PET-MAD-S 1.6 (machine-learned potential) predicts that InBAsSb (space group P3m1) has a volume of 23.0 Å³ per atom. PET-OMat-S (machine-learned potential) gives tetragonal VHfLi2O4 (space group #123) a volume of 9.7 Å³ per atom. DFT (PBE) gives In2PAs (space group R3m) (+2.4% biaxial strain in the (0001) plane) a volume of 29.0 Å³ per atom. CHGNet 0.3.0 (machine-learned potential) gives chalcopyrite GaAgSe2 a volume of 25.8 Å³ per atom. Measurements on it find a volume of 24.26 Å³/atom (diffraction). DFT (PBE) gives Ti3Ta5C4 (space group P3m1) (-1.5% uniaxial strain along [0001]) a volume of 13.4 Å³ per atom. PET-OMAD-S+D3(BJ) (machine-learned potential) gives YSc2InN4 (space group R-3m) (-1% biaxial strain in the (10-10) plane) a volume of 11.8 Å³ per atom. PBE+D3(BJ) predicts that tetragonal Hf2CSe2 (space group #139) has a volume of 21.4 Å³ per atom. MS2 predicts that orthorhombic Ir2Ru (space group #38) has a volume of 13.8 Å³ per atom. DFT (LDA) gives cubic BiTe (space group #225) a volume of 32.4 Å³ per atom. As measured, it has a volume of 33.85 Å³/atom (diffraction). Buckingham (force field) gives anatase TiO2 (space group I41/amd) (+1% biaxial strain in the (110) plane) a volume of 11.4 Å³ per atom. In the lab, unstrained TiO2 (I41/amd) shows a volume of 11.36 Å³/atom (diffraction). MACE-MPA-0 (machine-learned potential) gives tetragonal SnPbSr2O6 (space group #123) a volume of 14.8 Å³ per atom. CHGNet 0.3.0 (machine-learned potential) gives R-phase FeBiO3 (biaxially strained by +3% in the (0001) plane) a volume of 13.3 Å³ per atom. In the lab, unstrained FeBiO3 (R3c) shows a volume of 12.36 Å³/atom (296 K, diffraction).